Simulation summary

At the GGA-PBE level, C15 SrPt₂ shows a V/N of 20.4 Å³/atom.

At the PET-OMat-S (machine-learned potential) level, SnSi₅Ge₆ [No. 156] (remark: without LO-TO splitting) shows a highest Γ-point phonon frequency of 392 cm⁻¹.

At the vdW-DF-cx level, Hg₅Zn₃SSe₇ [No. 160] shows a V/N of 27.1 Å³/atom.

At the SevenNet-l3i5 (machine-learned potential) level, CFTSe (Cu₂FeSnSe₄) [No. 121] (+1.5% isotropic strain within the (001) plane) shows a strain energy of 1.894 meV atom⁻¹ and an average of the two in-plane principal stresses (tension taken as positive) of 0.857 GPa.

At the PBE+U level, rutile hafnia [No. 136] shows a V/N of 12.7 Å³/atom. As measured, HfO2 (P21/c) has a volume of 11.53 Å³/atom (diffraction).

At the MS2 level, B1 tantalum carbide shows a D(E) averaged from about 0.2 eV below to about 0.2 eV above E_F of 0.308 states/eV per atom and a ⟨v_F⟩ of 9.807 10⁵ m/s.

According to r²SCAN, fluorite-type barium chloride (+1.5% uniaxial strain parallel to [001]) has an electron effective mass of 0.41 m_e.

According to rigid-ion Morse (force field), Zr₂GeO₆ [No. 71] has a V/N of 10.4 Å³/atom.

According to GGA-PBEsol, iron nickel boride (FeNiB₂) [No. 119] ((110) in-plane biaxial strain of -4.5%, no out-of-plane cell relaxation) has a D(E) averaged from about 0.2 eV below to about 0.2 eV above E_F of 0.558 states/eV per atom, a spin polarization near E_F of -63.32 %, a largest atomic spin magnetic moment of 0.775 μB, a strain energy of 82.87 meV atom⁻¹ and an average of the two in-plane principal stresses (tension taken as positive) of -42.77 GPa.

According to GGA-PBEsol, tantalum niobium selenide (TaNbSe₅) [No. 10] has a V/N of 28.0 Å³/atom.

According to GGA-PBE, W6IrPt [P4/mmm] (remark: doubtful: it includes the strain energy of another functional's geometry) has an E_form of 0.03 eV per atom.

At the SCAN level, Li₆CSe [No. 187] (in the Li₆CS lattice) shows a D(E) averaged from about 0.2 eV below to about 0.2 eV above E_F of 0.089 states/eV per atom.